Calculated properties

Q: What does mBEEF give for GeH4 (I-43m) (at 1 GPa)?
A: The calculated smallest direct gap is 7.183 eV.

Task: estimate the PBE0 result for MgCd3STe3 (P3m1).
Answer: calculated smallest direct gap 2.268 eV

Task: estimate the hybrid DFT (HSE06) result for PtI2Br (C2/c) ((001) biaxial strain, ε = +2%).
Answer: calculated smallest direct gap 1.078 eV

Q: What does HISS+SOC give for AlSiGe2C3N (Pm)?
A: The calculated smallest direct gap is 4.622 eV and the hole mass (harmonic mean over directions) is 0.523 m_e.

Q: What does evGW0@r2SCAN give for Mg2AlVO6 (R3)?
A: The calculated smallest direct gap is 4.696 eV.

Task: estimate the TASK result for PbGe4SiN8 (I-4) (+1.6% [001] uniaxial strain, lateral dimensions fixed).
Answer: calculated smallest direct gap 2.138 eV

Task: estimate the DD-r2SCANH result for BeZn2Se2Te (P3m1) (+0.75% biaxial strain in the (10-10) plane).
Answer: calculated smallest direct gap 1.837 eV

Task: estimate the r2SCAN+D4 result for Sb2Se2Te (R-3m) (-2% uniaxial strain along [0001]).
Answer: calculated smallest direct gap 0.506 eV

Task: estimate the hybrid DFT (HSE06) result for Li2O (P4_2/mnm).
Answer: calculated smallest direct gap 5.187 eV

Q: What does GW (G0W0 from PBEsol) give for Hf3Si2GeN8 (Cm) (under an applied pressure of 10 GPa)?
A: The calculated smallest direct gap is 1.583 eV.

Q: What does rVV10 give for C2H6N10O2 (P-1) ((001) biaxial strain, ε = +1%)?
A: The calculated smallest direct gap is 3.150 eV.

Task: estimate the r2SCAN+rVV10 result for La2WO6 (Pmn2_1) ((001) biaxial strain, ε = -1.5%).
Answer: calculated smallest direct gap 3.213 eV

Q: What does PBEsol+D3(BJ) give for CsZnP (P-6m2) (-1.6% [1-100] uniaxial strain)?
A: The calculated smallest direct gap is 0.878 eV.

Q: What does B3LYP give for MgV2O6 (C2/m)?
A: The calculated smallest direct gap is 4.497 eV.

Task: estimate the DD-r2SCANH result for C6Cl2N2S4 (P2_1/c).
Answer: calculated smallest direct gap 1.871 eV

Task: estimate the hybrid DFT (HSE06) result for ReSTe (F-43m) (+3% [110] uniaxial strain, lateral dimensions fixed).
Answer: calculated smallest direct gap 0.938 eV

Experimentally, GeO2 (rutile, P42/mnm) has a band gap of 4.68 eV.
Q: What does DFT (PBEsol) give for GeO2 (P2_1)?
A: The calculated smallest direct gap is 3.462 eV.

Q: What does rev-vdW-DF2 give for NbOBr3 (Aem2) (cell parameters taken from VOBr3)?
A: The calculated smallest direct gap is 1.536 eV.

Q: What does DFT (r2SCAN) give for CsKTeSe (P3m1) (+1.2% [11-20] uniaxial strain)?
A: The calculated smallest direct gap is 1.197 eV.

Q: What does M06-HF give for MgLa2ZrO6 (R-3) ((0001) biaxial strain, ε = +1.5%)?
A: The calculated smallest direct gap is 13.02 eV and the median energy of the optical transitions is 17.77 eV.

Task: estimate the r2SCAN+D3(BJ) result for CCl3F3Si (C2/m) (under an applied pressure of 6 GPa).
Answer: calculated smallest direct gap 6.556 eV

Task: estimate the DFT (LDA) result for C15H10Te2 (P-1).
Answer: calculated smallest direct gap 0.401 eV

Measurements on Ga0.5In0.5P (alloy, F-43m) find a band gap of 1.9 eV (298 K, direct, random alloy (disordered Ga/In)).
Task: estimate the HSE03 result for CuAu-ordered InGaP2.
Answer: calculated smallest direct gap 1.607 eV

Measurements on Sb2Se3 (orthorhombic, Pnma) find a smallest direct gap of 1.17 eV (298 K).
Task: estimate the HSE06+D3(BJ) result for Sb2Se3 (P-3m1).
Answer: calculated smallest direct gap 0.234 eV

Q: What does evGW0@r2SCAN give for InGa7Te3Se5 (P3m1) ((0001) biaxial strain, ε = +3%)?
A: The calculated smallest direct gap is 0.787 eV.

Task: estimate the DD-RSH-CAM+SOC result for C6H14N2Te10 (P-1).
Answer: calculated smallest direct gap 1.833 eV

Q: What does DFT (LDA) give for Y6WO12 (R-3) (at 4 GPa)?
A: The calculated smallest direct gap is 3.059 eV.

Q: What does MS1 give for AgHF2 (P6_3/mmc)?
A: The calculated smallest direct gap is 1.893 eV.

Q: What does rVV10 give for C30H32N2O2 (P-1) (under an applied pressure of 4 GPa) (remark: doubtful: the cell isn't fully relaxed)?
A: The calculated smallest direct gap is 0.749 eV.

Measurements on CuCNS (rhombohedral beta-CuCNS, R3m) find a smallest direct gap of 3.84 eV (film, UV-vis absorption).
Q: What does GW (G0W0 from PBE) give for beta-CuCNS (P6_3mc)?
A: The calculated smallest direct gap is 3.185 eV.

Task: estimate the HSE12 result for MgIn2SiN4 (I-42m) (+2.4% (001) biaxial strain, out-of-plane dimension fixed).
Answer: calculated smallest direct gap 2.801 eV

Task: estimate the hybrid DFT (HSE06) result for ZrMo2O8 (P-3m1) (at 1.5 GPa).
Answer: calculated smallest direct gap 4.570 eV